crystal; symmetry; system; functional; remark; result; observed
α-quartz GeO2; P3221; -; DFT-LDA; -; volume 12.4 Å³/atom; volume = 13.54 Å³/atom (298 K, diffraction)
monoclinic ordered Si2.5Ge0.5N4; Pm, #6; -2.4% biaxial strain parallel to (100); DFT (PBEsol); -; theoretical band gap 4.09 eV; -
trigonal Cs4RhCuC4; P-3m1, #164; +4.5% biaxial strain parallel to (11-20); DFT (PBEsol); doubtful; mean electron effective mass 0.59 m_e; -
monoclinic Mg5Zn2O7; C2/m, #12; -; SevenNet-l3i5 (machine-learned potential); -; formation energy -2.31 eV/atom; -
Ni3Cu3Sn2; Pm; -; DFT (PBE); -; density of states within about 0.2 eV of the Fermi level 0.493 states/eV per atom; -
monoclinic CuSn4AuBi4; C2, #5; +0.8% biaxial strain parallel to (001); SevenNet-0 (machine-learned potential); -; volume 28.2 Å³/atom; -
cubic ordered Ta0.75Nb0.25C; Pm-3m, #221; (001) plane strained biaxially by +2.4%, remaining dimensions unchanged; SevenNet-l3i5 (machine-learned potential); -; lowest optical phonon at the zone centre (negative if imaginary) 41.85 cm⁻¹; -
Ca2TiSnO6; Amm2; -; DFT (PBE); -; volume 14.0 Å³/atom; -
WMoS4; -; sheet, +1.5% uniaxial strain in its plane, at right angles to a shortest lattice vector, other dimensions held; r2SCAN meta-GGA; -; ionization energy 5.96 eV; -
monoclinic ordered In0.5AlGa0.5Se3; Cm, #8; -; DFT (PBE); -; formation energy -0.61 eV/atom; -
cubic neodymium manganite (NdMnO3); Pm-3m, #221; -; DFT (PBEsol); not the ground state; "density of states within about 0.2 eV of the Fermi level 1.656 states/eV per atom; spin polarisation near the Fermi level 85.64 %; largest spin moment on one atom 3.076 μB"; NdMnO3 (orthorhombic perovskite, Pnma): ordered moment = 4.1 μB (for Mn, 2 K, A-type antiferromagnetic Mn order, neutron powder diffraction)
rhombohedral Au2In3Sb; R3m, #160; -; DFT (PBE); -; density of states within about 0.2 eV of the Fermi level 0.362 states/eV per atom; -
InAlAsSb; R3m; -1% uniaxial strain along [0001]; DFT (PBE); -; lowest optical phonon at the zone centre (negative if imaginary) 44.51 cm⁻¹; -
rhombohedral ordered ZnSe0.5Te0.5; R3m, #160; ε_[0001] = +2%, uniaxial; CHGNet 0.3.0 (machine-learned potential); -; volume 26.7 Å³/atom; -
orthorhombic PtNi3; Pmmm, #47; ε_[010] = +0.8%, uniaxial; DFT (PBE); -; net magnetic moment 0.56 μB/atom; unstrained Ni0.75Pt0.25 (alloy): saturation moment per atom = 0.44 μB
rhombohedral GeSi2N4; R3m, #160; at p = 4 GPa; GFN1-xTB (tight binding); -; mean electron effective mass 0.62 m_e; -
tetragonal ordered ZnS0.8Te0.2; I-4m2, #119; -; DFT (PBEsol); -; hole mass (harmonic mean over directions) 0.452 m_e; -
tetragonal ordered HgS0.2Te0.8; I4/mmm, #139; -; PET-OMat-S (machine-learned potential); -; "shear modulus (Hill average) 15.34 GPa; Young's modulus (Hill average) 41.00 GPa; elastic constant C11 66.40 GPa; elastic constant C12 37.29 GPa; elastic constant C13 26.67 GPa; elastic constant C33 62.33 GPa"; -
tetragonal Ca2TiCrO6; P4/mmm, #123; at p = 8 GPa; DFT (PBEsol); -; "density of states within about 0.2 eV of the Fermi level 0.288 states/eV per atom; spin polarisation near the Fermi level 93.50 %; largest spin moment on one atom 1.737 μB"; -
tetragonal ordered AuGa0.5Al0.5S2; I-4, #82; at p = 3 GPa; HSE06@PBE; -; theoretical band gap 1.34 eV; -
orthorhombic ordered Hf0.5Ti0.5Ge; Pmma, #51; -; TPSS; -; theoretical band gap 0.00 eV; -
Ga2Al3PSb4; R3m; +2% biaxial strain in the (0001) plane; DFT (PBEsol); -; volume 27.9 Å³/atom; -
tetragonal Nb2CN; P4/mmm, #123; -; r2SCAN meta-GGA; -; energy relative to the P4/nmm order -0.318 meV/atom; -
monoclinic TaMo3S5Se3; Pm, #6; ε_[001] = -0.75%, uniaxial; PBE+D3(BJ); -; "longest distance from S to its first shell of neighbours 2.438 Å; mean transverse strain 0.038 %"; -
rhombohedral MnPtO3; R-3, #148; -; PBE+U; -; net magnetic moment 0.00 μB/atom; -
trigonal PbGeP2; P3m1, #156; -3.6% biaxial strain parallel to (0001); PBE+D3(BJ); -; volume 25.2 Å³/atom; -
monoclinic CoPd3GeSi3; Pm, #6; at p = 4 GPa; DFT (PBE); -; "longest distance from Co to its first shell of neighbours 2.455 Å; change in volume -2.434 %"; -
NbMoCN; R3m; -2% biaxial strain in the (0001) plane; DFT (PBE); -; strain normal to the (0001) plane 1.905 %; -
orthorhombic calcium carbonate (CaCO3); Pnma, #62; (001) plane strained biaxially by +2.4%, remaining dimensions unchanged; DFT (PBE); -; mean electron effective mass 1.48 m_e; -
orthorhombic ordered Ta0.25Nb0.75N; Cmmm, #65; -; r2SCAN meta-GGA; -; theoretical band gap 0.00 eV; -
orthorhombic AgTaS3; Amm2, #38; -; DFT-LDA; -; volume 18.4 Å³/atom; AgTaS3 (Cmc21): volume = 18.39 Å³/atom (diffraction)
cubic SnPb; Fm-3m, #225; -; DFT (PBE); -; bulk modulus 41 GPa; -